First-principles data

Compound & Space group & Method & Remark & Result & observed \\
\hline
Li3O6SbZn2 & C2/m, #12 & HSE06 & - & theoretical least direct gap 4.78 eV; theoretical band gap with spin-orbit coupling 4.61 eV; density 5.31 g/cm³; energy above competing phases 22 meV/atom & - \\
SeTe3Zn4 & Pmm2, #25 & HSE06 & - & theoretical least direct gap 2.05 eV; theoretical band gap with spin-orbit coupling 1.81 eV & - \\
SrZrGeO5 & C2/c & HSE06 & - & theoretical least direct gap 5.49 eV & - \\
Mo2O8Zr & C2/m, #12 & HSE06 & - & theoretical least direct gap 4.66 eV & - \\
Ag2BaSe4Si & I-42m, #121 & HSE06 & - & theoretical least direct gap 1.86 eV; theoretical band gap with spin-orbit coupling 1.22 eV & band gap = 1.83 eV (tetragonal) \\
MgSe3Zn2 & Cc, #9 & r2SCANh & - & theoretical least direct gap 2.90 eV; density 4.55 g/cm³; energy above competing phases 12 meV/atom & - \\
Bi2PbPo2S2 & R-3m, #166 & HSE06 & - & theoretical least direct gap 0.52 eV; theoretical band gap with spin-orbit coupling 0.08 eV & - \\
Ba2S3 & I41md, #109 & HSE06 & - & theoretical least direct gap 2.63 eV; theoretical band gap with spin-orbit coupling 2.63 eV; density 4.23 g/cm³; energy above competing phases 59 meV/atom & density = 4.13 g/cm³ (single crystal, X-ray density, X-ray diffraction) \\
Bi2Pb2Te5 & P-3m1, #164 & HSE06 & - & theoretical least direct gap 1.00 eV & - \\
ZnGa2SiAs4 & I-42m & HSE06 & - & theoretical least direct gap 1.76 eV; theoretical band gap with spin-orbit coupling 1.63 eV & - \\
NaNbO6Pr2 & P21/c, #14 & HSE06 & 4f levels left out & theoretical least direct gap 5.28 eV; theoretical band gap with spin-orbit coupling 5.10 eV & - \\
RbMgP & P4/nmm & HSE06 & - & theoretical least direct gap 2.35 eV; theoretical band gap with spin-orbit coupling 2.26 eV; density 2.91 g/cm³; energy above competing phases -103 meV/atom & - \\
CdO3Ti & Pna21, #33 & HSE06 & - & theoretical least direct gap 3.98 eV; theoretical band gap with spin-orbit coupling 3.98 eV & CdO3Ti (phase not stated): band gap = 2.8 eV; CdO3Ti (Pnma): band gap = 2.8 eV (powder, diffuse reflectance) \\
Ba3(PO4)2 & R-3m & r2SCAN & - & theoretical least direct gap 5.96 eV & - \\
Bi3S6Sb & Pmc21, #26 & HSE06 & - & theoretical least direct gap 1.87 eV & - \\
SrIn2O4 & Pnma & HSE06 & - & theoretical least direct gap 3.52 eV; theoretical band gap with spin-orbit coupling 3.46 eV & band gap = 3.6 eV (tunnel structure) \\